Calculated properties

Calculations on cubic strontium fluoride with AM05 yield a volume of 16.3 Å³/atom. When SrF2 (Fm-3m) is measured, the volume is 15.54 Å³/atom (diffraction).
Calculations on ScNiP (F$\bar{4}$3m, no. 216) with mBJ yield an electron effective mass of 1.20 m_e.
With PBE0@PBE, we obtain for MgSnO2 (P4mm) a calculated smallest direct gap of 3.596 eV.
Calculations on Ti$_7$NiSi$_8$ (Cm, no. 8) (at 12 gigapascals) with PBE yield a volume of 13.7 Å³/atom.